crystal  space group  case  theory  remark  result  expt.
monazite-type lanthanum orthoarsenate  -  -  r²SCAN  -  V/N 13.9 A^3/atom  -
Bi₂₃MoAs₈Se₂₄  Cm  -  r2SCAN+rVV10  the magnetic order is undecided  maximum local moment m_max 2.01 μB; J_s 0.02 T; energy by which FM order is favored over the best competing order 0.0 meV per magnetic atom  -
4H-strontium manganese trioxide  -  -  HSE  -  calculated E_gap 3.54 eV  SrMnO3 (4H hexagonal perovskite, P63/mmc): band gap = 2.5 eV (film, UV-Vis transmission)
Ta2Co5Ir  P4/mmm  -  r²SCAN  -  energy by which FM order is favored over the best competing order 11 meV per magnetic atom  -
strontium lanthanum gallium oxide (SrLaGa₃O₇)  Cmm2  -  HSE  -  calculated E_gap 5.04 eV  -
Rh2GeAs  Pmn21  -  r²SCAN  -  V/N 15.3 A^3/atom  -
intermetallic MnAl₂  C2/c  no spin  r²SCAN  -  calculated density 4.64 g/cm^3; cohesive energy (E_coh) 3.51 eV/atom; total DOS at the Fermi energy 1.317 per eV per atom  -
LuMg₂O₂(BO₃)  Pbam  (201) face  r2SCAN+rVV10  -  surface energy 1.18 J/m²  -